olivine iron thiosilicate / r2SCAN / Neel temperature: 121 K / mean field temperature: 219 K / magnon bandwidth: 45 meV / fastest magnon speed: 6.9 km/s; vs expt.: Néel temperature = 126 K (olivine)
K2B2S7 (C2/c), holes / r2SCAN with spin–orbit coupling / highest power factor over relaxation time (300 K): 5.2 ×10¹⁰ W/(m K² s) / highest power factor over relaxation time (600 K): 8.7 ×10¹⁰ W/(m K² s) / highest power factor over relaxation time (900 K): 11 ×10¹⁰ W/(m K² s)
Mo2Se2Te4W (P3m1), electrons / HSE06 with spin–orbit coupling / highest power factor over relaxation time (with a coefficient of at least 100 microvolt per K, 600 K): 10 ×10¹⁰ W/(m K² s) / highest power factor over relaxation time (with a coefficient of at least 100 microvolt per K, 900 K): 15 ×10¹⁰ W/(m K² s)
AuSr (Pnma) / r2SCAN / field gradient Vzz (Au): 12.7 ×10²¹ V/m² / field gradient's asymmetry (Au): 0.67
tetragonal yttrium disilicide (001) with a niobium arsenide (001) overlayer / r2SCAN+rVV10 (remark: the work of separation and contact potential missed their lab checks) / work of separation: 1.55 J/m² / contact potential: 0.01 eV
Cu3MnSc2 (P63/mmc) / r2SCAN with spin–orbit coupling / orbital moments (spins along c, Mn): 0.014 μB / orbital moments (spins along c, Cu): 0.003 μB / orbital moments (spins along a, Mn): 0.011 μB
BiCmO2Cl2 (P4mm) / r2SCAN with spin–orbit coupling / magnetic anisotropy constant: 0.79 MJ/m³ / magnetic anisotropy energy: 0.54 meV per magnetic atom
LT-GePtTi, holes / HSE06 with spin–orbit coupling / Seebeck coefficient at 900 K (doping 1e+18 per cm³): 747 μV/K / Seebeck coefficient at 900 K (doping 1e+19 per cm³): 552 μV/K / Seebeck coefficient at 900 K (doping 1e+20 per cm³): 356 μV/K / Seebeck coefficient at 900 K (doping 1e+21 per cm³): 176 μV/K
Co4IrRh (Immm), 193Ir Mössbauer spectrum / r2SCAN / quadrupole splitting (Ir): -0.65 mm/s / field gradient Vzz (Ir): -4.21 ×10²¹ V/m² / field gradient's asymmetry (Ir): 0.09
AgHfKSeTe2 (P21/m), Hf monovacancy / HSE06 (remark: further charges may be stable) / transition level above valence band (0/-3): 0.39 eV / transition level below conduction band (0/-3): 0.23 eV
AuBaFS (Cmme), S antisite on the F site, under the most favorable growth conditions for the defect / r2SCAN with HSE06 band edges / formation energy with Fermi level in mid gap: 0.94 eV
Mn2Fe(CN)6 (manganese(II) ferrocyanide) (P-31m), T/K = 300 / r2SCAN / lattice thermal conductivity (a): 4.2 W/(m K) / lattice thermal conductivity (b): 4.2 W/(m K) / lattice thermal conductivity (c): 4.4 W/(m K)
Ag4O8Pd3Zn (C2/m) / r2SCAN / elastic constant (C44): 11.3 GPa / elastic constant (C15): 3.5 GPa / elastic constant (C25): 3.4 GPa / elastic constant (C35): 8.0 GPa
Im-3m W(100) on Ia-3 In2O3(100) / r2SCAN+rVV10 (remark: this method failed a lab check: work of separation) / work of separation: 3.09 J/m²
AuGa2Ir2MnTi2 (Pmm2) / r2SCAN / field gradient's asymmetry (Mn): 0.05 / field gradient Vzz (Au): 14.6 ×10²¹ V/m² / field gradient's asymmetry (Au): 0.22
Ag2Au2Ba7 (Imm2) / r2SCAN / field gradient Vzz (Au): -10.6 ×10²¹ V/m² / field gradient's asymmetry (Au): 0.69 / quadrupole coupling size (Au): 141 MHz / highest NQR line (Au): 75.6 MHz
AuCa3Ge2Sn3 (P-62m) / r2SCAN / quadrupole coupling size (Au): 79.7 MHz / highest NQR line (Au): 39.8 MHz
F6NaTe (P312) / r2SCAN / electron density of states mass: 8.2 m_e / effective density of conduction states at 300 K: 5.9e+20 per cm³ / distance to the next conduction band of its spin: 4.47 eV / hole mass: 7.8 m_e / hole density of states mass: 8.5 m_e / effective density of valence states at 300 K: 6.2e+20 per cm³
OsPZr (Pnma), 189Os Mössbauer spectrum / r2SCAN / quadrupole coupling (Os): 5.33 mm/s / field gradient Vzz (Os): 7.48 ×10²¹ V/m² / field gradient's asymmetry (Os): 0.16
Al2S2Te (I41md) / r2SCAN and r2SCAN+rVV10 (remark: signs depend on the cell's orientation) / Pockels coefficient (r51): -0.47 pm/V / Pockels coefficient (r33): -0.39 pm/V / Pockels coefficient (r13): -0.19 pm/V
Na4Ce3MnSe8 (R-3m) / r2SCAN+rVV10 / band centre from the Fermi level (filled shells, Ce 4f): -0.56 eV
CaAl12O19 (P63/mmc), holes / HSE06 with spin–orbit coupling / Seebeck coefficient at 900 K (doping 1e+18 per cm³): 659 μV/K / Seebeck coefficient at 900 K (doping 1e+19 per cm³): 461 μV/K / Seebeck coefficient at 900 K (doping 1e+20 per cm³): 263 μV/K / Seebeck coefficient at 900 K (doping 1e+21 per cm³): 73 μV/K
Cu3NbO12Ti3 (R-3) / r2SCAN / states at Fermi level: 0.15 per eV per atom / unenhanced Sommerfeld coefficient: 6.8 mJ/(mol K²)
AgAuPt2 (R-3m) / r2SCAN / quadrupole coupling size (Au): 27.6 MHz / highest NQR line (Au): 13.8 MHz
Zr4Os2C (Fd-3m) / r2SCAN / field gradient Vzz (Os): -6.93 ×10²¹ V/m² / field gradient's asymmetry (Os): 0.00 / quadrupole coupling size (Os): 144 MHz / highest NQR line (Os): 72.0 MHz
tetragonal lanthanum orthovanadate (I41/amd), vanadium antisite on the La site / r2SCAN with HSE06 band edges / zero phonon line (hole capture at charge 0): 2.70 eV
Ga2Te5 (digallium pentatelluride) (Cmc21) / HSE06 / calculated least direct gap with spin-orbit coupling: 1.15 eV; vs expt.: Ga2Te5 (I4/m): smallest direct gap = 1.36 eV (film, optical absorption corrected for scattering)
BiGa2S4 (P4/nnc) / r2SCAN with spin–orbit coupling / undoped carriers of each sign (900 K): 2.5e+15 per cm³
HfRuZr (I4mm) / r2SCAN / electrons outside the atoms per formula unit: 0.07
Ba2Pt2Sn (C2/c) / r2SCAN / field gradient Vzz (Pt): 33.0 ×10²¹ V/m² / field gradient's asymmetry (Pt): 0.32
AgAu2InMg2Y3 (Amm2), 197Au Mössbauer spectrum / r2SCAN / quadrupole splitting (Au): 2.20 mm/s / field gradient Vzz (Au): 20.7 ×10²¹ V/m² / field gradient's asymmetry (Au): 0.17
Mo3PtTi4 (Pmmm) / r2SCAN / field gradient Vzz (Pt): 26.9 ×10²¹ V/m² / field gradient's asymmetry (Pt): 0.20